Computed values

Calculations on half-Heusler LuNiBi (space group F-43m) with PBEsol yield a mean atomic volume of 20.9 A^3/atom.
Calculations on Co9Fe (space group P-6m2) (at p = 4.5 GPa) with MACE-MPA-0 (machine-learned potential) yield a mean atomic volume of 10.8 A^3/atom.
Calculations on VCo2Ca7O12 (space group R32) with PBE+U yield a mean atomic volume of 11.9 A^3/atom.
Calculations on ScInZn4O7 (space group P63/mmc) ((0001) biaxial strain, ε = +3%) with r²SCAN yield a mean atomic volume of 12.8 A^3/atom.
In the lab, InN (P63mc) shows a volume of 15.39 Å³/atom (diffraction). With r²SCAN, we obtain for B1 indium(III) nitride a mean atomic volume of 12.7 A^3/atom.
Calculations on divanadium pentasulfide (space group Cmmm) (at p = 1.5 GPa) with LDA (remark: doubtful) yield a mean atomic volume of 20.0 A^3/atom.
Calculations on Hg4KAs3 (space group P4/mmm) with PBEsol yield a mean atomic volume of 23.7 A^3/atom.
With PBE, we obtain for sodium cobalt silicate (space group C2/m) a mean atomic volume of 9.9 A^3/atom.
With PBEsol, we obtain for Sb2GaAs3 (space group P3m1) a mean atomic volume of 28.9 A^3/atom.
Calculations on ordered PbSe0.5Te0.5 (space group P4/mmm) ([110] axis strained uniaxially by -0.75%) with PBE yield a mean atomic volume of 32.7 A^3/atom.
Calculations on Hf2S2SeTe (space group P3m1) with PBE+D3(BJ) yield a mean atomic volume of 23.6 A^3/atom.
With MACE-MPA-0+D3(BJ) (machine-learned potential), we obtain for CdZnS2 (space group P3m1) a mean atomic volume of 22.3 A^3/atom.
Calculations on HfNb3O8 (space group C2/m) with SevenNet-l3i5 (machine-learned potential) yield a mean atomic volume of 12.5 A^3/atom.
Calculations on Mo3Hf3C2N4 (space group P-3m1) (at p = 20 GPa) with r²SCAN yield a mean atomic volume of 10.7 A^3/atom.
Calculations on ordered W0.25Mo0.75N (space group P-3m1) ([1-100] axis strained uniaxially by +2%) with PET-MAD-S 1.6 (machine-learned potential) yield a mean atomic volume of 10.1 A^3/atom.
With PBEsol, we obtain for Al10CoMo (space group R-3) ((0001) biaxial strain, ε = +2.4%) a mean atomic volume of 15.3 A^3/atom.